DFT results

| formula | space group | system | experiment | functional | remark | result |
|---|---|---|---|---|---|---|
| Cs2Li2OIBr | I4mm | - | - | r²SCAN | - | density 4.078 g/cm³; mean distance to the nearest neighbour 2.718 Å; lattice constant a 4.778 Å; lattice constant c 17.92 Å; mean distance from the Li site to its 2 nearest neighbours 2.389 Å |
| monoclinic BaMgYWO<sub>6</sub> | Cm, monoclinic | - | - | SCAN | - | density of states within about 0.2 eV of the Fermi level 0.494 states/eV per atom |
| rhombohedral Ag<sub>2</sub>InSnSb<sub>2</sub> (silver indium tin antimonide) | R3m, rhombohedral | -2.25% axial strain along [0001] at fixed cross-section | - | BEEF-vdW | - | density of states within about 0.2 eV of the Fermi level 0.426 states/eV per atom; energy relative to the unstrained cell 2.112 meV/atom; uniaxial stress, positive in tension -1.231 GPa |
| monoclinic NaAgGa<sub>2</sub>S<sub>2</sub>Te<sub>2</sub> | C2, monoclinic | at the lattice parameters of NaAgAl<sub>2</sub>S<sub>2</sub>Te<sub>2</sub> | - | PBEsol | doubtful | static dielectric constant 11.5 |
| α-tin monosulfide | Pnma, orthorhombic | at a pressure of 3 GPa | SnS (alpha-SnS, orthorhombic Pnma) at ambient pressure: band gap 1.05 eV | r2SCAN50 | - | computed band gap 2.65 eV |
| orthorhombic copper germanium selenide | Imm2, orthorhombic | - | band gap 0.78 eV | HISS | doubtful | computed band gap 0.34 eV |
| cubic Ba<sub>2</sub>TiTaO<sub>6</sub> (barium titanium tantalum oxide) | Fm-3m, cubic | - | - | PET-OMAD-S (machine-learned potential) | - | volume 13.1 Å³ per atom |
| tetragonal SbGaO<sub>2</sub>S | P4mm, tetragonal | - | - | MACE-MPA-0 (machine-learned potential) | - | formation energy -1.28 eV per atom |